Computed values

When InAl3P4 (P-43m) is calculated with hybrid DFT (HSE06), the calculated direct band gap is 2.40 eV, the bandgap calculated with spin–orbit coupling (SOC) is 2.36 eV, the D_calc is 3.06 g cm⁻³ and the energy relative to competing phases is 13 meV per atom.

We ran r2SCAN+U on monoclinic LiMnSi2O6 (No. 15) and found that its calculated direct band gap is 1.56 eV.

We ran hybrid DFT (HSE06) on monoclinic Ca5P8 (No. 12) and found that its calculated direct band gap is 1.91 eV.

When cubic Zr3SnO8 (No. 215) is calculated with hybrid DFT (HSE06), the calculated direct band gap is 5.81 eV and the bandgap calculated with spin–orbit coupling (SOC) is 5.77 eV.

We ran hybrid DFT (HSE06) on trigonal Mg2ZnAs2 (No. 156) and found that its calculated direct band gap is 1.43 eV and its bandgap calculated with spin–orbit coupling (SOC) is 1.06 eV.

When Ga4Al2O9 (C2/m) is calculated with hybrid DFT (HSE06), the calculated direct band gap is 4.79 eV.

We ran hybrid DFT (HSE06) on Be3N2 (Ia-3) and found that its calculated direct band gap is 4.57 eV. When Be3N2 (Ia-3) is measured, the band gap is 3.8 eV (film, ellipsometry).

We ran hybrid DFT (HSE06) on rhombohedral AlGeTe3 (No. 148) and found that its calculated direct band gap is 1.83 eV and its bandgap calculated with spin–orbit coupling (SOC) is 1.48 eV.

When trigonal Pb2GeTe3 (No. 156) is calculated with hybrid DFT (HSE06), the calculated direct band gap is 1.04 eV.

We ran hybrid DFT (HSE06) on triclinic Ca4ZrN4 (No. 2) and found that its calculated direct band gap is 2.25 eV and its bandgap calculated with spin–orbit coupling (SOC) is 2.15 eV.

When monoclinic RbCrV2O7 (No. 13) is calculated with hybrid DFT (HSE06), the calculated direct band gap is 3.18 eV and the bandgap calculated with spin–orbit coupling (SOC) is 3.06 eV.

We ran hybrid DFT (HSE06) on orthorhombic SrTeO4 (No. 60) and found that its calculated direct band gap is 4.34 eV and its bandgap calculated with spin–orbit coupling (SOC) is 4.33 eV.